ReAlSn (P4/nmm, tetragonal)
functional: HSEsol
theoretical minimum direct band gap: 1.222 eV

BaMgOPo (P6_3mc, hexagonal), ε_biax = +1% in the (0001) plane
functional: HLE17
theoretical minimum direct band gap: 2.759 eV

cubic calcium fluoride, [111] axis strained uniaxially by -2.25%
functional: hybrid DFT (HSE06)
theoretical minimum direct band gap: 9.711 eV
lab value: unstrained CaF2 (Fm-3m): smallest direct gap = 12.1 eV (far-UV reflectance)

KH2I (Pmmn, orthorhombic)
functional: DFT (r2SCAN)
theoretical minimum direct band gap: 5.100 eV

Sr4Mg2BiAsSb2 (Pm)
functional: HSE12s
theoretical minimum direct band gap: 1.119 eV

MoSeTe (Pm)
functional: DD-RSH-CAM
theoretical minimum direct band gap: 1.558 eV

Cs2NaIrCl6 (Fm-3m, cubic), [110] axis strained uniaxially by +0.8%
functional: r2SCANh
theoretical minimum direct band gap: 2.819 eV

zinc-blende GaN (F-43m), +3% shear strain between [110] and [001]
functional: DFT (PBEsol)
theoretical minimum direct band gap: 1.612 eV
lab value: unstrained GaN (zincblende, F-43m): band gap = 3.23 eV (direct, modulated photoreflectance)

Sc2In3GaN6 (C2/m, monoclinic)
functional: B1WC
theoretical minimum direct band gap: 2.860 eV

KNa2Au3SbP (R3m)
functional: DFT-LDA
remark: doubtful: the gap is so narrow that the bands may be crossed or inverted
theoretical minimum direct band gap: 0.416 eV

Sr4SSe3 (P4/mmm)
functional: HSE03
theoretical minimum direct band gap: 2.935 eV

ordered MgSe0.25Te0.75 (R3m, rhombohedral), ε_biax = -1.6% in the (0001) plane
functional: hybrid DFT (HSE06)
theoretical minimum direct band gap: 2.776 eV